Relaxed structures from a DFT study of interstitial O in Sb2Se3 (Pnma)

They can include metastable forms and reference structures, such as a clean host or a free molecule. Learned potentials proposed many of the starting structures, and made any amorphous part.

A periodic cell (OSb24Se36, charge -2), relaxed in r2SCAN+rVV10 with forces of up to 0.15 eV/Å left:
61
Lattice="0 0 -11.609 0 -11.9659 0 -12.0115 0 0" pbc="T T T"
Se -10.485 -4.992 -11.078
Sb -4.301 -4.963 -11.1
Se -10.506 -1.01 -11.062
Sb -4.309 -1.028 -11.105
Se -10.533 -9.031 -11.014
Sb -3.654 -8.966 -10.779
O -1.503 -8.984 -10.193
Sb -0.302 -10.747 -10.108
Se -6.45 -8.986 -10.054
Sb -0.26 -7.277 -10.07
Se -6.676 -4.997 -10.024
Sb -11.731 -3.011 -9.97
Se -6.674 -1.004 -10.019
Se -3.502 -2.995 -9.294
Se -3.469 -11.103 -9.166
Se -3.483 -6.85 -9.154
Se -9.519 -2.98 -8.155
Se -9.524 -10.953 -8.146
Se -9.508 -6.967 -8.143
Sb -5.769 -10.935 -7.645
Sb -5.789 -6.965 -7.639
Sb -5.685 -2.959 -7.636
Se -0.635 -4.967 -7.251
Se -0.635 -0.963 -7.251
Se -0.577 -8.926 -7.203
Sb -10.099 -8.973 -6.443
Se -4.491 -8.941 -6.389
Sb -10.176 -5.021 -6.445
Se -4.485 -4.963 -6.374
Sb -10.173 -0.956 -6.45
Se -4.479 -0.958 -6.359
Sb -1.681 -10.961 -5.437
Sb -1.681 -6.901 -5.425
Sb -1.7 -2.951 -5.429
Se -7.497 -11.015 -5.081
Se -7.494 -7.016 -5.074
Se -7.521 -3.04 -5.103
Se -11.372 -2.97 -4.289
Se -11.366 -10.939 -4.245
Se -11.368 -6.953 -4.232
Sb -6.331 -9.024 -3.671
Sb -6.325 -5.023 -3.68
Sb -6.343 -1.039 -3.67
Se -2.531 -8.947 -3.597
Se -2.491 -4.932 -3.563
Se -2.485 -0.982 -3.585
Sb -0.291 -8.949 -2.285
Se -8.507 -8.994 -2.152
Se -8.517 -5.037 -2.174
Se -8.538 -0.995 -2.168
Sb -0.253 -4.883 -2.122
Sb -0.249 -1.05 -2.139
Se -5.346 -10.998 -1.471
Se -5.329 -6.982 -1.46
Se -5.416 -3.004 -1.392
Se -1.587 -11.028 -0.84
Se -1.561 -6.868 -0.808
Se -1.539 -2.948 -0.681
Sb -7.891 -3.039 -0.393
Sb -7.642 -10.954 -0.278
Sb -7.621 -7.064 -0.271

A periodic cell (OSb24Se36), relaxed in r2SCAN+rVV10 with forces of up to 0.14 eV/Å left:
61
Lattice="0 0 -11.609 0 -11.9659 0 -12.0115 0 0" pbc="T T T"
Se -11.258 -1.749 -11.503
Sb -4.305 -8.995 -11.223
Sb -4.282 -0.907 -11.211
O -9.818 -11.871 -11.123
Sb -4.217 -4.95 -11.076
Se -10.376 -8.743 -11.001
Se -10.525 -5.078 -10.806
Se -6.606 -4.957 -10.056
Se -6.624 -0.977 -10.078
Sb -11.226 -11.03 -10.008
Se -6.613 -8.902 -10.01
Sb -11.8 -7.032 -9.65
Se -3.436 -10.944 -9.379
Se -3.421 -6.914 -9.32
Sb -11.769 -3.235 -9.311
Se -3.425 -2.944 -9.323
Se -9.495 -2.909 -8.079
Se -9.36 -10.937 -8.012
Se -9.562 -6.973 -8.023
Sb -5.596 -10.902 -7.796
Sb -5.584 -6.935 -7.787
Sb -5.573 -2.939 -7.745
Se -0.638 -0.956 -7.261
Se -0.642 -8.981 -7.248
Se -0.631 -5.003 -7.179
Se -4.436 -8.922 -6.403
Se -4.448 -0.923 -6.388
Sb -10.208 -8.962 -6.308
Se -4.452 -4.903 -6.336
Sb -10.242 -0.966 -6.269
Sb -10.241 -5.061 -6.156
Sb -1.759 -10.855 -5.454
Sb -1.748 -2.936 -5.36
Sb -1.74 -6.965 -5.311
Se -7.543 -6.997 -5.155
Se -7.525 -10.979 -5.12
Se -7.562 -2.978 -5.138
Se -11.4 -10.891 -4.302
Se -11.319 -6.95 -4.333
Se -11.376 -2.928 -4.262
Sb -6.384 -4.995 -3.83
Sb -6.37 -0.993 -3.767
Sb -6.413 -9.001 -3.694
Se -2.595 -0.937 -3.6
Se -2.473 -8.914 -3.528
Se -2.447 -4.922 -3.463
Sb -0.312 -0.724 -2.381
Se -8.595 -8.955 -2.207
Se -8.566 -4.977 -2.215
Se -8.557 -0.985 -2.193
Sb -0.304 -8.846 -1.961
Sb -0.238 -4.957 -1.978
Se -5.309 -10.932 -1.478
Se -5.348 -6.957 -1.487
Se -5.406 -2.978 -1.474
Se -1.371 -10.836 -0.651
Se -1.516 -6.914 -0.583
Se -1.313 -2.922 -0.619
Sb -7.719 -7.009 -0.415
Sb -7.779 -3.034 -0.428
Sb -7.912 -11.09 -0.299

A periodic cell (OSb24Se36, charge +2), relaxed in r2SCAN+rVV10:
61
Lattice="0 0 -11.609 0 -11.9659 0 -12.0115 0 0" pbc="T T T"
Sb -4.285 -1.173 -11.258
Sb -4.225 -5.149 -11.201
Se -10.521 -8.789 -10.942
Se -10.459 -4.849 -10.918
Se -10.447 -0.912 -10.929
Sb -4.255 -9.187 -10.693
Se -6.608 -5.265 -10.158
Se -6.645 -1.1 -10.153
Se -8.401 -9.093 -9.924
Sb -11.68 -10.939 -9.55
Sb -11.698 -2.855 -9.61
O -5.741 -9.172 -9.36
Sb -11.715 -6.73 -9.407
Se -3.464 -3.151 -9.42
Se -3.264 -11.241 -9.26
Se -3.262 -7.074 -9.286
Se -9.27 -10.645 -8.189
Se -9.512 -6.729 -7.95
Se -9.494 -2.86 -8.025
Sb -5.548 -7.266 -7.899
Sb -5.518 -10.981 -7.848
Sb -5.597 -3.14 -7.781
Se -0.571 -0.767 -7.384
Se -0.598 -8.79 -7.258
Se -0.65 -4.779 -7.245
Se -4.433 -5.151 -6.449
Se -4.444 -1.171 -6.409
Se -4.387 -9.106 -6.342
Sb -10.23 -4.776 -6.21
Sb -10.309 -0.99 -6.172
Sb -10.254 -8.711 -6.117
Sb -1.709 -6.664 -5.386
Sb -1.726 -10.724 -5.349
Se -7.515 -11.219 -5.212
Se -7.465 -7.178 -5.236
Se -7.494 -3.235 -5.213
Sb -1.785 -2.721 -5.229
Se -11.276 -2.723 -4.352
Se -11.349 -10.793 -4.274
Se -11.316 -6.794 -4.297
Sb -6.215 -5.229 -3.958
Sb -6.283 -1.193 -3.914
Sb -6.341 -9.215 -3.838
Se -2.485 -8.79 -3.563
Se -2.361 -4.721 -3.508
Se -2.478 -0.77 -3.458
Se -8.595 -9.137 -2.387
Se -8.456 -5.186 -2.264
Se -8.528 -1.34 -2.333
Sb -0.275 -8.77 -2.205
Sb -0.28 -0.752 -1.873
Sb -0.165 -4.77 -1.764
Se -5.277 -7.225 -1.597
Se -5.401 -11.12 -1.546
Se -5.273 -3.175 -1.46
Sb -7.82 -11.32 -0.668
Sb -7.652 -7.172 -0.703
Se -1.395 -6.788 -0.657
Se -1.487 -2.784 -0.559
Se -1.375 -10.661 -0.543
Sb -7.655 -3.223 -0.384

A periodic cell (OSb24Se36, charge -1, atomic moments summing to 0.7 μB), relaxed in r2SCAN+rVV10 with forces of up to 0.17 eV/Å left:
61
Lattice="0 0 -11.609 0 -11.9659 0 -12.0115 0 0" pbc="T T T"
Se -10.485 -4.981 -11.059
Sb -4.302 -4.965 -11.092
Sb -4.308 -1.031 -11.103
Se -10.532 -9.014 -10.973
Se -10.503 -0.978 -11.038
Sb -3.701 -8.967 -10.78
O -1.53 -8.974 -10.214
Sb -0.337 -10.726 -10.097
Sb -0.299 -7.269 -10.082
Se -6.457 -8.989 -10.039
Se -6.672 -4.998 -10.018
Sb -11.738 -2.996 -9.952
Se -6.666 -1.01 -10.015
Se -3.489 -3 -9.29
Se -3.471 -11.105 -9.172
Se -3.487 -6.856 -9.154
Se -9.512 -2.965 -8.157
Se -9.508 -10.941 -8.139
Se -9.504 -6.943 -8.133
Sb -5.766 -10.941 -7.629
Sb -5.785 -6.963 -7.623
Sb -5.67 -2.964 -7.627
Se -0.641 -4.967 -7.262
Se -0.643 -0.962 -7.271
Se -0.604 -8.932 -7.229
Sb -10.147 -8.934 -6.468
Sb -10.196 -0.942 -6.456
Se -4.487 -8.947 -6.378
Sb -10.193 -4.976 -6.446
Se -4.476 -4.971 -6.351
Se -4.472 -0.963 -6.342
Sb -1.685 -10.969 -5.433
Sb -1.68 -6.905 -5.422
Sb -1.691 -2.96 -5.443
Se -7.507 -11.02 -5.083
Se -7.51 -7.029 -5.076
Se -7.528 -3.044 -5.111
Se -11.353 -10.944 -4.254
Se -11.339 -6.967 -4.251
Se -11.348 -2.973 -4.301
Sb -6.338 -9.027 -3.678
Sb -6.34 -5.028 -3.686
Sb -6.353 -1.043 -3.673
Se -2.502 -8.955 -3.596
Se -2.464 -4.94 -3.569
Se -2.466 -0.993 -3.582
Sb -0.262 -8.962 -2.284
Se -8.513 -8.998 -2.15
Se -8.526 -5.038 -2.17
Se -8.544 -0.994 -2.165
Sb -0.24 -4.9 -2.123
Sb -0.249 -1.063 -2.137
Se -5.339 -11.01 -1.476
Se -5.325 -6.983 -1.465
Se -5.41 -3.01 -1.4
Se -1.569 -11.036 -0.847
Se -1.555 -6.87 -0.829
Se -1.513 -2.966 -0.677
Sb -7.872 -3.038 -0.396
Sb -7.634 -10.957 -0.284
Sb -7.619 -7.064 -0.285

A periodic cell (OSb24Se36, charge +1, atomic moments summing to 0.7 μB), relaxed in r2SCAN+rVV10 with forces of up to 0.26 eV/Å left:
61
Lattice="0 0 -11.609 0 -11.9659 0 -12.0115 0 0" pbc="T T T"
Sb -4.275 -8.789 -11.169
Sb -4.258 -4.783 -11.169
Sb -4.333 -0.828 -11.192
Se -10.562 -1.097 -11.052
Se -10.533 -9.104 -11.032
Se -10.471 -5.042 -11.035
Se -6.652 -8.8 -10.082
Se -6.698 -4.886 -10.106
Se -6.682 -0.846 -10.053
Sb -11.777 -11.051 -9.663
Sb -11.738 -3.139 -9.656
Sb -11.616 -7.047 -9.582
Se -3.487 -10.823 -9.363
Se -3.515 -2.846 -9.351
Se -3.51 -6.765 -9.349
Se -9.594 -11.105 -8.137
Se -9.546 -3.046 -8.097
Se -9.503 -7.173 -8.04
Sb -5.682 -10.781 -7.859
Sb -5.701 -2.85 -7.8
Sb -5.663 -6.813 -7.724
Se -0.772 -8.968 -7.538
Se -0.632 -5.072 -7.374
Se -0.74 -1.128 -7.417
Se -4.506 -8.79 -6.423
Se -4.509 -4.795 -6.394
Sb -10.373 -1.16 -6.355
Se -4.53 -0.834 -6.435
Sb -10.285 -5.198 -6.277
Sb -10.569 -9.335 -6.212
Sb -1.669 -10.97 -5.591
Sb -1.793 -7.041 -5.357
Sb -1.728 -3.052 -5.371
Se -7.594 -10.841 -5.253
O -11.726 -10.812 -5.181
Se -7.618 -2.861 -5.191
Se -7.572 -6.863 -5.149
Se -11.389 -7.071 -4.385
Se -11.364 -3.154 -4.365
Sb -6.309 -0.854 -4.076
Sb -6.368 -8.869 -3.848
Sb -6.396 -4.857 -3.806
Se -2.397 -9.109 -3.661
Se -2.245 -0.927 -3.683
Se -2.565 -5.067 -3.579
Se -10.293 -11.75 -3.253
Se -8.542 -8.856 -2.262
Se -8.58 -4.868 -2.225
Se -8.454 -0.827 -2.19
Sb -0.405 -5.077 -2.009
Sb -0.248 -9.052 -1.942
Sb -0.258 -1.082 -1.822
Se -5.372 -6.84 -1.537
Se -5.367 -10.792 -1.436
Se -5.492 -2.817 -1.447
Se -1.555 -11.005 -0.687
Se -1.545 -7.106 -0.695
Se -1.682 -3.182 -0.642
Sb -7.776 -6.901 -0.527
Sb -7.747 -10.773 -0.355
Sb -7.785 -3.099 -0.218

A periodic cell (OSb24Se36, charge +1, atomic moments summing to 0.7 μB), relaxed in r2SCAN+rVV10 with forces of up to 0.22 eV/Å left:
61
Lattice="0 0 -11.609 0 -11.9659 0 -12.0115 0 0" pbc="T T T"
Sb -4.251 -8.918 -11.188
Sb -4.247 -0.963 -11.196
Sb -4.217 -4.936 -11.1
Se -10.515 -9.023 -10.991
Se -10.55 -5.033 -11.049
Se -10.483 -1.049 -11.004
Se -6.628 -8.932 -10.107
Se -6.603 -4.96 -10.075
Se -6.619 -0.968 -10.1
Sb -11.744 -3.021 -9.76
Sb -11.736 -7.047 -9.685
Sb -11.648 -11.032 -9.609
Se -3.437 -10.934 -9.379
Se -3.449 -6.964 -9.331
Se -3.441 -2.942 -9.337
Se -9.5 -6.915 -8.198
Se -9.51 -3.131 -8.2
Se -9.421 -11.019 -8.123
Sb -5.602 -10.905 -7.884
Sb -5.631 -2.925 -7.76
Sb -5.622 -6.937 -7.734
Se -0.678 -5.01 -7.321
Se -0.558 -9.087 -7.214
Se -0.591 -0.919 -7.192
Se -4.502 -8.952 -6.397
Sb -10.142 -8.943 -6.363
Sb -10.272 -5.03 -6.359
Se -4.467 -4.917 -6.395
Sb -10.165 -1.124 -6.377
Se -4.525 -0.898 -6.409
Sb -1.703 -7.018 -5.414
Sb -1.705 -3.032 -5.432
Sb -1.829 -11.018 -5.17
Se -7.568 -6.975 -5.165
Se -7.566 -2.999 -5.172
Se -7.654 -10.975 -5.113
Se -10.217 -11.021 -4.406
Se -11.325 -7.054 -4.376
Se -11.329 -2.964 -4.362
O -0.209 -11.106 -3.934
Sb -6.399 -4.987 -3.805
Sb -6.442 -8.923 -3.71
Sb -6.439 -1.051 -3.718
Se -2.472 -5.013 -3.619
Se -2.605 -8.925 -3.534
Se -2.656 -1.109 -3.536
Se -8.584 -8.91 -2.159
Se -8.56 -4.959 -2.218
Se -8.57 -1.036 -2.155
Sb -0.431 -0.876 -2.152
Sb -0.418 -9.006 -2.041
Sb -0.319 -4.951 -2.05
Se -5.397 -10.941 -1.473
Se -5.382 -6.946 -1.506
Se -5.368 -2.969 -1.494
Se -1.504 -6.971 -0.678
Se -1.5 -2.955 -0.692
Se -1.587 -10.951 -0.638
Sb -7.754 -10.949 -0.356
Sb -7.742 -6.928 -0.393
Sb -7.736 -3.008 -0.389

A periodic cell (OSb24Se36, charge +1, atomic moments summing to 0.7 μB), relaxed in r2SCAN+rVV10 with forces of up to 0.15 eV/Å left:
61
Lattice="0 0 -11.609 0 -11.9659 0 -12.0115 0 0" pbc="T T T"
Se -11.215 -1.8 -11.539
O -9.603 -11.718 -11.187
Sb -4.302 -9.031 -11.234
Sb -4.255 -0.96 -11.186
Sb -4.253 -5.014 -11.103
Se -10.396 -8.676 -11.022
Se -10.558 -5.059 -10.786
Se -6.687 -9.032 -10.1
Se -6.646 -5.008 -10.076
Se -6.648 -0.974 -10.127
Sb -11.066 -11.009 -10.044
Sb -11.827 -7.011 -9.617
Se -3.444 -10.976 -9.38
Se -3.496 -6.99 -9.331
Sb -11.762 -3.214 -9.288
Se -3.481 -2.986 -9.332
Se -9.493 -2.867 -8.07
Se -9.306 -10.877 -7.995
Se -9.577 -6.941 -8.016
Sb -5.595 -10.941 -7.764
Sb -5.642 -6.966 -7.756
Sb -5.622 -2.986 -7.743
Se -0.646 -0.882 -7.253
Se -0.643 -8.949 -7.236
Se -0.632 -4.973 -7.183
Se -4.456 -8.947 -6.384
Se -4.499 -4.963 -6.368
Se -4.458 -0.985 -6.394
Sb -10.203 -8.908 -6.313
Sb -10.251 -0.932 -6.265
Sb -10.266 -5.02 -6.128
Sb -1.762 -10.813 -5.468
Sb -1.75 -6.924 -5.273
Sb -1.746 -2.86 -5.328
Se -7.499 -11.014 -5.142
Se -7.563 -7.058 -5.094
Se -7.577 -3.013 -5.123
Se -11.419 -10.833 -4.295
Se -11.33 -6.9 -4.304
Se -11.363 -2.894 -4.268
Sb -6.404 -5.03 -3.776
Sb -6.343 -1.042 -3.8
Sb -6.372 -9.057 -3.712
Se -2.611 -0.903 -3.589
Se -2.491 -8.866 -3.519
Se -2.468 -4.865 -3.456
Sb -0.311 -0.641 -2.394
Se -8.567 -9.06 -2.168
Se -8.589 -5.011 -2.207
Se -8.534 -1.001 -2.21
Sb -0.269 -4.93 -1.974
Sb -0.331 -8.802 -1.936
Se -5.234 -10.982 -1.519
Se -5.355 -6.991 -1.488
Se -5.407 -3.023 -1.484
Se -1.382 -10.813 -0.64
Se -1.552 -6.867 -0.57
Se -1.271 -2.837 -0.599
Sb -7.778 -11.122 -0.374
Sb -7.717 -7.043 -0.387
Sb -7.784 -3.067 -0.437

A periodic cell (OSb24Se36), relaxed in r2SCAN+rVV10 with forces of up to 0.26 eV/Å left:
61
Lattice="0 0 -11.609 0 -11.9659 0 -12.0115 0 0" pbc="T T T"
Se -10.985 -9.54 -11.378
Sb -4.243 -8.887 -11.141
Sb -4.252 -4.918 -11.132
Sb -4.252 -0.919 -11.122
Se -10.385 -4.851 -10.944
O -9.947 -8.05 -10.825
Se -10.527 -1.099 -10.82
Se -6.611 -8.906 -10.064
Se -6.621 -4.906 -10.031
Se -6.622 -0.937 -10.048
Sb -11.295 -6.987 -9.717
Sb -11.736 -3.062 -9.569
Sb -11.772 -11.183 -9.388
Se -3.448 -10.899 -9.311
Se -3.44 -6.92 -9.322
Se -3.453 -2.913 -9.304
Se -9.539 -10.939 -8.024
Se -9.556 -3.022 -7.961
Se -9.366 -6.975 -7.911
Sb -5.621 -6.888 -7.771
Sb -5.627 -2.909 -7.759
Sb -5.615 -10.891 -7.749
Se -0.659 -8.977 -7.211
Se -0.627 -5.047 -7.238
Se -0.663 -1.036 -7.184
Se -4.474 -8.885 -6.383
Se -4.461 -4.897 -6.387
Se -4.478 -0.899 -6.354
Sb -10.285 -9.011 -6.168
Sb -10.256 -4.997 -6.165
Sb -10.282 -1.074 -6.142
Sb -1.762 -6.95 -5.384
Sb -1.777 -10.962 -5.342
Sb -1.778 -3.013 -5.303
Se -7.571 -10.942 -5.131
Se -7.534 -6.96 -5.096
Se -7.559 -2.975 -5.129
Se -11.413 -6.977 -4.252
Se -11.368 -3.001 -4.309
Se -11.411 -10.972 -4.243
Sb -6.371 -8.958 -3.771
Sb -6.408 -0.974 -3.779
Sb -6.386 -4.964 -3.732
Se -2.644 -8.971 -3.564
Se -2.51 -4.977 -3.502
Se -2.503 -1.011 -3.487
Se -8.549 -8.925 -2.183
Sb -0.421 -8.853 -2.183
Se -8.551 -4.937 -2.189
Se -8.583 -0.949 -2.189
Sb -0.364 -4.934 -1.923
Sb -0.328 -1.009 -1.945
Se -5.39 -10.928 -1.458
Se -5.339 -6.921 -1.461
Se -5.359 -2.932 -1.449
Se -1.378 -10.959 -0.61
Se -1.457 -6.914 -0.581
Se -1.555 -2.98 -0.547
Sb -7.784 -10.946 -0.415
Sb -7.745 -6.995 -0.358
Sb -7.732 -2.974 -0.377

A periodic cell (OSb24Se36), relaxed in r2SCAN+rVV10 with forces of up to 0.48 eV/Å left:
61
Lattice="0 0 -11.609 0 -11.9659 0 -12.0115 0 0" pbc="T T T"
Sb -4.265 -8.917 -11.153
Sb -4.264 -4.929 -11.166
Sb -4.263 -0.941 -11.173
Se -10.481 -9.083 -10.975
Se -10.474 -1.093 -10.963
Se -10.481 -5.089 -10.919
Se -6.643 -8.932 -10.104
Se -6.642 -4.937 -10.118
Se -6.647 -0.937 -10.123
Sb -11.658 -11.037 -9.595
Sb -11.679 -7.08 -9.549
Sb -11.675 -3.099 -9.503
Se -3.451 -10.925 -9.352
Se -3.457 -6.927 -9.353
Se -3.466 -2.938 -9.365
Se -9.483 -7.062 -8.063
Se -9.47 -11.044 -8.032
Se -9.477 -3.089 -8.038
Sb -5.626 -10.915 -7.795
Sb -5.634 -6.89 -7.772
Sb -5.639 -2.915 -7.777
Se -0.584 -9.082 -7.359
Se -0.632 -5.056 -7.36
Se -0.606 -1.132 -7.276
Se -4.476 -8.897 -6.43
Se -4.465 -4.873 -6.428
Se -4.448 -0.927 -6.42
Sb -10.242 -9.113 -6.267
Sb -10.315 -5.126 -6.234
Sb -10.233 -1.123 -6.209
Sb -1.69 -11.057 -5.39
Sb -1.924 -7.174 -5.333
Se -7.53 -10.958 -5.179
Se -7.536 -6.967 -5.182
Se -7.536 -2.993 -5.187
Sb -1.712 -2.979 -5.186
Se -11.307 -11.034 -4.371
Se -11.539 -6.959 -4.26
Se -11.297 -3.05 -4.271
O -3.003 -6.098 -3.973
Sb -6.367 -8.963 -3.802
Sb -6.338 -4.992 -3.85
Sb -6.372 -0.994 -3.825
Se -2.486 -9.167 -3.568
Se -2.408 -0.984 -3.52
Se -2.567 -4.597 -3.035
Se -8.553 -8.937 -2.261
Se -8.52 -4.949 -2.261
Se -8.549 -0.961 -2.257
Sb -0.297 -9 -1.965
Sb -0.15 -5.042 -1.859
Sb -0.197 -0.968 -1.848
Se -5.37 -10.915 -1.51
Se -5.367 -6.939 -1.504
Se -5.389 -2.935 -1.481
Se -1.504 -7.018 -0.663
Se -1.477 -2.961 -0.666
Se -1.513 -10.974 -0.597
Sb -7.748 -6.946 -0.45
Sb -7.752 -10.934 -0.44
Sb -7.773 -2.951 -0.436

A periodic cell (OSb24Se36, charge -1, atomic moments summing to 0.7 μB), relaxed in r2SCAN+rVV10 with forces of up to 0.18 eV/Å left:
61
Lattice="0 0 -11.609 0 -11.9659 0 -12.0115 0 0" pbc="T T T"
Sb -4.327 -8.96 -11.323
Sb -4.333 -5.014 -11.342
Sb -4.131 -1.011 -11.262
Se -10.5 -0.992 -10.96
Se -10.436 -9.064 -10.796
Se -10.418 -4.879 -10.781
Se -6.659 -8.987 -10.2
Se -6.658 -4.989 -10.202
Se -6.584 -1 -10.215
Sb -11.778 -11.016 -9.537
Se -3.479 -10.935 -9.46
Se -3.483 -6.983 -9.477
Se -3.478 -3.031 -9.465
Sb -11.766 -2.901 -9.51
Sb -11.735 -6.958 -9.358
Se -9.553 -10.984 -8.062
Se -9.553 -2.964 -8.051
Sb -5.677 -10.953 -7.959
Se -9.499 -6.971 -8.038
Sb -5.661 -6.956 -7.955
Sb -5.676 -2.949 -7.956
Se -0.662 -8.944 -7.383
Se -0.657 -4.981 -7.382
Se -0.678 -0.995 -7.325
Se -4.498 -8.948 -6.559
Se -4.502 -4.953 -6.555
Se -4.487 -0.968 -6.546
Sb -10.32 -9.024 -6.228
Sb -10.327 -4.942 -6.206
Sb -10.335 -0.991 -6.187
Se -7.535 -11.008 -5.283
Se -7.516 -7.026 -5.257
Se -7.535 -3.051 -5.298
Sb -1.814 -10.936 -5.197
Sb -1.819 -3.009 -5.184
Sb -1.862 -6.976 -5.146
Se -11.368 -10.958 -4.379
Se -11.412 -6.982 -4.381
Se -11.373 -3 -4.361
Sb -6.209 -5.034 -4.051
Sb -6.217 -9.022 -4.022
Sb -6.36 -1.043 -3.977
Se -2.498 -8.982 -3.495
Se -2.498 -4.973 -3.484
Se -2.504 -0.983 -3.492
Se -8.494 -9.097 -2.454
Se -8.488 -4.872 -2.435
Se -8.525 -1.012 -2.338
Sb -0.288 -0.958 -1.678
Se -5.321 -10.99 -1.614
Sb -11.669 -8.657 -1.557
Se -5.49 -6.989 -1.628
Sb -11.577 -5.261 -1.551
Se -5.328 -2.982 -1.592
O -10.442 -6.972 -1.404
Sb -8.107 -6.995 -0.815
Se -1.446 -6.921 -0.673
Se -1.524 -10.916 -0.586
Se -1.521 -2.957 -0.588
Sb -7.694 -10.998 -0.542
Sb -7.699 -2.988 -0.52

A periodic cell (OSb24Se36, charge +2), relaxed in r2SCAN+rVV10 with forces of up to 0.26 eV/Å left:
61
Lattice="0 0 -11.609 0 -11.9659 0 -12.0115 0 0" pbc="T T T"
Sb -4.212 -0.953 -11.226
Se -10.338 -5.055 -11.051
Sb -4.17 -4.98 -11.104
Se -10.43 -9.05 -10.986
Sb -4.132 -9.002 -10.977
Se -10.44 -1.045 -10.968
Se -6.63 -8.86 -10.167
Se -6.564 -4.998 -10.062
Se -6.631 -0.98 -10.116
Sb -11.56 -7.011 -9.678
Sb -11.541 -3.076 -9.66
Sb -11.649 -11.008 -9.611
Se -3.549 -11.027 -9.284
Se -3.429 -6.976 -9.25
Se -3.444 -2.973 -9.334
Se -9.495 -10.992 -8.021
Se -9.448 -7.002 -8.019
Se -9.422 -3.035 -8.005
Sb -5.661 -2.99 -7.955
Sb -5.678 -6.947 -7.731
Sb -5.743 -10.985 -7.571
Se -0.626 -8.973 -7.288
Se -0.664 -4.994 -7.298
Se -0.634 -1.036 -7.311
Se -4.452 -8.993 -6.404
Se -4.582 -4.9 -6.388
Se -4.595 -1.055 -6.369
Sb -10.3 -5.034 -6.261
Sb -10.266 -9.006 -6.223
Sb -10.28 -1.013 -6.247
Sb -1.745 -10.96 -5.369
Sb -1.729 -6.992 -5.387
Sb -1.788 -2.988 -5.406
Se -7.534 -11.076 -5.114
Se -7.424 -7.071 -5.106
Se -7.755 -3.346 -4.592
Se -11.379 -10.993 -4.311
Se -11.385 -7.002 -4.293
Se -11.445 -2.981 -4.313
Sb -6.28 -9.103 -3.854
Sb -5.984 -5.348 -3.659
Se -2.5 -8.986 -3.56
Se -2.541 -4.988 -3.577
Se -2.557 -0.996 -3.562
Sb -6.348 -1.012 -3.529
Se -8.95 -4.26 -2.748
Se -8.472 -8.964 -2.256
O -7.638 -5.463 -2.259
Se -8.557 -0.871 -2.109
Sb -0.344 -8.976 -1.999
Sb -0.413 -4.983 -1.995
Sb -0.406 -0.993 -2.006
Se -5.339 -10.984 -1.469
Se -5.179 -7.072 -1.53
Se -5.398 -3.016 -1.45
Se -1.521 -10.95 -0.591
Se -1.498 -6.977 -0.594
Se -1.533 -2.978 -0.586
Sb -7.565 -6.994 -0.495
Sb -7.752 -10.818 -0.395
Sb -7.721 -2.776 -0.247

A periodic cell (OSb48Se72, charge +2), relaxed in r2SCAN+rVV10:
121
Lattice="0 11.9659 11.609 0 11.9659 -11.609 -12.0115 0 11.609" pbc="T T T"
Se -0.521 11.12 -7.521
Se -0.614 15.06 -7.309
Sb -1.766 9.037 -5.296
Sb -1.726 13.095 -5.339
Sb -6.299 10.895 -3.858
Se -2.485 11.039 -3.552
Se -2.483 14.994 -3.567
Se -2.388 7.149 -3.544
Sb -0.346 3.108 -2.218
Sb -0.303 14.991 -1.957
Sb -0.357 19 -1.965
Sb -0.319 11.075 -1.941
Sb -0.234 7.107 -1.766
Se -5.315 16.854 -1.597
Se -5.333 8.933 -1.487
Se -5.455 12.959 -1.544
Sb -7.883 12.734 -0.691
Se -1.441 5.113 -0.614
Se -1.532 9.105 -0.572
Se -1.535 13.031 -0.632
Se -1.52 16.938 -0.626
Se -1.526 20.975 -0.591
Sb -7.73 8.834 -0.475
Sb -4.337 10.888 0.344
Sb -4.256 18.962 0.367
Sb -4.219 6.901 0.479
Se -10.483 10.976 0.638
Sb -4.186 14.908 0.879
Se -6.627 6.948 1.489
Se -6.672 11.024 1.456
Se -6.609 18.804 1.454
Se -8.49 14.865 1.686
Sb -11.689 12.918 2.037
Se -3.509 8.994 2.231
O -5.716 14.924 2.16
Se -3.466 20.86 2.232
Se -3.431 4.98 2.281
Se -3.289 12.823 2.332
Se -3.282 16.997 2.332
Se -9.267 13.258 3.349
Se -9.448 8.963 3.507
Sb -5.559 16.75 3.646
Sb -5.545 13.098 3.676
Se -9.545 17.227 3.693
Sb -5.623 4.973 3.822
Sb -5.655 9.019 3.804
Sb -5.636 20.838 3.841
Se -0.599 18.988 4.28
Se -0.702 7.148 4.405
Se -0.689 11.073 4.433
Se -0.647 15.018 4.387
Se -4.434 2.972 5.183
Sb -10.173 6.964 5.218
Se -4.488 7.011 5.195
Se -4.51 10.981 5.188
Se -4.47 18.859 5.166
Se -4.432 22.842 5.174
Se -4.425 14.933 5.251
Sb -10.307 10.864 5.419
Sb -10.288 15.192 5.451
Sb -10.326 19.177 5.506
Sb -1.708 17.079 6.176
Sb -1.786 5.118 6.255
Sb -1.788 13.079 6.254
Se -7.493 0.901 6.384
Se -7.494 4.961 6.394
Sb -1.836 9.161 6.375
Se -7.585 12.915 6.431
Se -7.554 16.877 6.406
Se -7.498 20.84 6.387
Se -7.578 8.944 6.46
Se -11.264 9.102 7.167
Se -11.319 13.004 7.238
Se -11.358 5.088 7.306
Se -11.383 17.033 7.297
Sb -6.301 6.914 7.734
Sb -6.333 10.95 7.689
Sb -6.292 18.839 7.667
Sb -6.339 2.911 7.778
Sb -6.38 14.885 7.769
Se -2.559 7.016 8.112
Se -2.577 15.118 8.061
Se -2.57 11.115 8.168
Se -8.605 2.957 9.212
Se -8.567 22.74 9.197
Se -8.46 18.864 9.345
Se -8.526 6.92 9.365
Se -8.461 10.919 9.413
Se -8.516 14.907 9.374
Sb -0.356 11.062 9.694
Se -5.314 8.93 10.154
Se -5.31 12.943 10.152
Se -5.304 16.892 10.152
Sb -7.698 4.949 10.922
Se -1.421 13.127 11.04
Sb -7.675 8.969 11.246
Sb -7.706 12.914 11.175
Sb -7.699 16.878 11.173
Sb -4.244 14.9 12.031
Sb -4.201 10.94 12.082
Se -10.45 11.072 12.25
Se -10.437 14.963 12.226
Se -10.45 18.933 12.2
Se -10.572 3.29 12.26
Se -10.507 7.166 12.341
Se -6.609 10.924 13.103
Se -6.593 14.92 13.153
Sb -11.65 16.975 13.535
Sb -11.703 9.164 13.62
Sb -11.64 13.038 13.611
Sb -11.66 20.925 13.572
Sb -11.756 5.279 13.868
Se -3.417 12.908 13.878
Se -9.468 16.914 15.134
Se -9.535 9.114 15.225
Se -9.505 13.028 15.217
Sb -5.587 12.923 15.454
Sb -10.27 11.087 16.995
Sb -10.276 15.036 17.066
Se -11.45 9.08 19.022
Se -11.426 13.063 18.992
